First-principles data

MS1 run on BeSc2SiN4 (space group I-42m) finished: hole mass (harmonic mean over directions) = 1.964 m_e
rVV10 run on tin(II) selenide (SnSe) (space group P21/m) finished: hole mass (harmonic mean over directions) = 0.175 m_e [experimental value: SnSe (orthorhombic Pnma (layered, black-phosphorus-like)): hole mass = 0.2 m_e (Shubnikov-de Haas oscillations)]
HSE06 run on MgHg3S2Se2 (space group Fmm2) finished: theoretical band gap = 1.00 eV
HSE06 run on Ti4C3O (space group R-3m) finished: volume = 10.0 Å³/atom
PET-OMat-S (machine-learned potential) run on CuAg5 (space group Cmmm) finished: lowest optical phonon at the zone centre (negative if imaginary) = 85.57 cm⁻¹
rVV10 run on C6F4I2 (space group P21/c), -2% biaxial strain in the (001) plane finished: volume = 17.1 Å³/atom [experimental value: unstrained C6F4I2 (P21/c): volume = 17.39 Å³/atom (180 K, diffraction)]
LDA run on Tl3AsS3 (space group R3m) finished: volume = 24.2 Å³/atom [experimental value: volume = 26.41 Å³/atom (diffraction)]
r2SCAN run on Ba2LaIrO6 (space group C2/m), +1% biaxial strain in the (001) plane finished: volume = 15.9 Å³/atom
HSE06 run on FeMn5 (space group P4/mmm) (remark: doubtful: the cells may be in different spin or electronic states, so their differences needn't come from the stated change) finished: magnetic moment = 2.54 μB/atom
HSE06 run on LiTiPt2 (space group P4/mmm) finished: theoretical band gap = 0.00 eV
PBEsol run on InB6N4As3 (space group Imm2), -2.4% biaxial strain in the (010) plane, other dimensions held finished: density of states within about 0.4 eV of the Fermi level = 0.083 states/eV per atom, energy relative to the unstrained cell = 19.80 meV/atom, mean in-plane stress, positive in tension = -13.45 GPa
HSE06 run on YScInN3 (space group Imm2) finished: theoretical smallest direct gap = 2.722 eV